First-principles data

crystal  space group  system  experiment  functional  remark  net magnetization [Bohr magnetons per atom]
La₂CoNiO₆  No. 148  strained +1.2% in shear between [11-20] and [1-100]  -  r2SCAN meta-GGA  -  0.30
Co2LiSn  Fm-3m  on the lattice of Co2FeSn  -  r2SCAN+rVV10  -  0.00
VFe3  Pm-3m  -  -  DFT (PBEsol)  doubtful  0.67
TiPdCoGa  No. 216  -  -  r2SCAN meta-GGA  -  0.47
cubic BaFeO₃  No. 221  at 1.5 gigapascals  BaFeO3 (cubic perovskite, Pm-3m) at ambient pressure: saturation moment per atom 0.7 μB (powder, in a saturating field, magnetisation)  r2SCAN meta-GGA  -  0.80
BaSr2CoSi2O8  P-3m1  -  -  r2SCAN meta-GGA  -  0.21
PrPdSn  No. 189  -  -  r2SCAN meta-GGA  -  0.73
PdPt₅Fe₂  No. 139  -  -  HSE06 hybrid DFT  not the ground state  1.31
VPt₃  No. 221  -  saturation moment per atom 0.025 μB (4.2 K, high-field magnetization to 150 kOe)  DFT (PBEsol)  -  0.32
Ba3Mn2O8  R-3m  -  -  HISS  -  0.31
ordered Co₂NiAl₁.₅In₁.₅  No. 139  -  -  AM05  -  0.14
CrC₄  No. 128  -  -  vdW-DF-cx  -  0.47
LiFeO₂  No. 12  -  -  r2SCAN meta-GGA  -  1.25
CrPt₄  No. 87  -  -  AM05  not the ground state  0.45
Mn3CuN  P-4m2  -  -  AM05  -  0.00
BaMnPF  No. 129  -  -  WC  -  0.36